Volume: theory against experiment

Er2MoO6 (C2/c): calculated: HSE06 hybrid DFT 12.39 Å³/atom; r2SCAN meta-GGA 12.35 Å³/atom | lab: 12.58 Å³/atom (diffraction)
yttrium gallium garnet (Y3Ga5O12): calculated: DFT (PBE) 11.95 Å³/atom; HSE06 hybrid DFT 11.57 Å³/atom; DFT-LDA 11.17 Å³/atom | lab: 11.55 Å³/atom (diffraction)
Ir2Zn11 (I-43m): calculated: r2SCAN meta-GGA 14.11 Å³/atom; revTPSS 13.78 Å³/atom | lab: 14.53 Å³/atom (diffraction)
Mg3Ni20B6 (Fm-3m): calculated: DFT (PBEsol) 9.83 Å³/atom; DFT (PBE) 10.12 Å³/atom; r2SCAN meta-GGA 9.88 Å³/atom | lab: 10.18 Å³/atom (diffraction)